When Ca2Pt3Cu (space group R-3m) is calculated with r²SCAN, the bulk modulus B is 129 GPa.

When Mg2In3MnS8 (space group R-3m) is calculated with r²SCAN, the a is 7.586 Å and the cell parameter along the c axis is 18.34 Å.

When the (110) face of RhPt2Ni2Al5 (space group P4/mmm) (6.2 Å slab) is calculated with HSE (remark: doubtful: the k-mesh, or the interpolation on it, may be too coarse), the E_vac − EF is 4.91 eV.

When Na2MoCl6 (space group P-31m) is calculated with HSE, the net magnetization is 0.22 μ_B/atom.

We ran r²SCAN on CoRh2Se2S2 (space group Imma) and found that its volume per atom is 17.1 Å³/atom.

We ran r²SCAN on molybdenum at the zirconium position (site 1 of 2) in ScHfZr6 (space group P-6m2) (1 in every 18 substituted) and found that its a is 6.444 Å, its cell parameter along the c axis is 5.093 Å, its mean dopant-site bond length (CN = 12) is 3.136 Å and its ΔV_atom/V_atom is -1.967 %.

When a slab cut parallel to the (001) plane of Y3Cu2Zn4 (~8 Å thick, indexed on the ordered crystal's axes, outermost Y replaced by La) is calculated with r²SCAN, the E_vac − EF is 3.13 eV.

When the (11-20) surface of MgSc4C2S (space group P-6m2) (8.4 Å film) is calculated with r²SCAN, the surface energy is 1.55 J m⁻².

We ran r²SCAN on phosphorus at the sulfur position (next to 2 Cd, 1 Cu and 1 Ga) in CuCdGaS3 (space group Cm) (1 in every 18 substituted) and found that its substitution energy is 1.65 eV.

We ran GGA-PBEsol on perovskite KVF3 (space group Pm-3m) (remark: not the ground state) and found that its maximum local spin moment is 2.349 μB.

We ran SevenNet-l3i5 (machine-learned potential) on Ca2Cu3O5 (space group Cmmm) (remark: without LO-TO splitting) and found that its ω_max(Γ) is 550 cm^-1.

When the (110) face of ScPtPdIn (space group F-43m) (9.2 Å slab) is calculated with HSE (remark: doubtful: it includes the strain energy of another functional's geometry), the surface energy is 1.21 J m⁻².

We ran BEEF-vdW on Zn3Se2Te (space group P6_3mc) and found that its computed widest gap in the density of states around EF is 0.445 eV and its computed occupied-unoccupied gap is 0.445 eV.

We ran GGA-PBEsol on TiRhAs (space group P-62m) and found that its volume per atom is 14.7 Å³/atom. In experiments on TiRhAs (Pnma), the volume is 14.88 Å³/atom (diffraction).

When MgAg2SnTe3Se (space group Cm) is calculated with SevenNet-l3i5 (machine-learned potential), the volume per atom is 32.9 Å³/atom.

When MgSc4Ag5 (space group P4/mmm) is calculated with PET-OMat-S (machine-learned potential), the modulus of rigidity (Hill average) is 23.64 GPa, the isotropic Young's modulus in the Voigt–Reuss–Hill (VRH) scheme is 63.95 GPa, the stiffness matrix element C11 is 85.02 GPa, the stiffness matrix element C12 is 63.87 GPa, the stiffness matrix element C13 is 66.27 GPa and the stiffness matrix element C33 is 88.95 GPa.

When Ni7Cu2 (space group P-31m) is calculated with GGA-PBEsol, the net magnetization is 0.39 μ_B/atom.

We ran r²SCAN on yttrium at the niobium position in rhombohedral perovskite KNbO3 (1 in every 7 substituted) and found that its total spin magnetic moment of the cell is 2 μB and its maximum local spin moment is 0.223 μB.

We ran r²SCAN+rVV10 on VMnS4 (space group P-1) and found that its electronic DOS in a window of about ±0.4 eV centered on the Fermi energy is 0.338 states/eV per atom, its spin polarisation in the vicinity of the Fermi level is 80.67 % and its maximum local spin moment is 3.189 μB.

When neutral indium on the cobalt site in Sc3CoIn2 (space group P4/mmm) (24-atom simulation cell) is calculated with HISS, the electronic DOS in a window of about ±0.4 eV centered on the Fermi energy is 0.330 states/eV per atom, the spin polarisation in the vicinity of the Fermi level is 1.74 %, the total spin magnetic moment of the cell is 1.77 μB and the maximum local spin moment is 1.901 μB.

We ran HSE on Y3In3ZrTe8 (space group R-3m) and found that its computed occupied-unoccupied gap is 0.018 eV.

When the (0001) face of MnAu3 (space group P6_3/mmc) (11.7 Å slab) is calculated with rev-vdW-DF2 (remark: not the ground state), the E_vac − EF is 5.09 eV.

We ran r²SCAN on the (110) face of MgZrPd2 (space group Fm-3m) (4.6 Å slab) and found that its average distance from each atom to its closest neighbor is 2.652 Å, its film thickness t from the outermost nuclear positions is 2.661 Å and its smallest interatomic separation is 2.600 Å.

When the (001) surface of Ba2HfO4 (space group I4/mmm) (20.0 Å film) is calculated with GGA-PBEsol, the VBM depth below vacuum is 3.83 eV.